HCl (hydrogen chloride) (Cmc2₁, #36) by HSE06 => calculated smallest direct band-gap energy Eg,dir 7.27 eV
Cu₂SiS₃ (Cmc2₁, #36) by HSE06 => calculated smallest direct band-gap energy Eg,dir 2.63 eV [observed: Cu2SiS3 (Cc): band gap 2.56 eV (powder)]
BaCa₂Sb₂ (barium calcium antimonide) (P3̄m1, #164) by HSE06 => calculated smallest direct band-gap energy Eg,dir 2.15 eV, calculated electronic band gap Eg with SOC included 1.62 eV
Li3SbO4 (P2/c) by HSE06 => calculated smallest direct band-gap energy Eg,dir 5.21 eV
colquiriite-type LiCaVF6 (P-31c) by HSE06 => calculated smallest direct band-gap energy Eg,dir 3.76 eV, crystal density 3.11 g/cm³, formation energy ΔEcp relative to the most competing phases -6 meV per atom
CaSn₄Te₅ (calcium tin telluride) (I4/mmm, #139) by HSE06 => calculated smallest direct band-gap energy Eg,dir 0.53 eV
MgAs₂ (magnesium arsenide) (I4₁22, #98) by HSE06 => calculated smallest direct band-gap energy Eg,dir 1.50 eV
Ra₆Sr₇H₂₆ (radium strontium hydride) (C2/m, #12) by HSE06 => calculated smallest direct band-gap energy Eg,dir 2.94 eV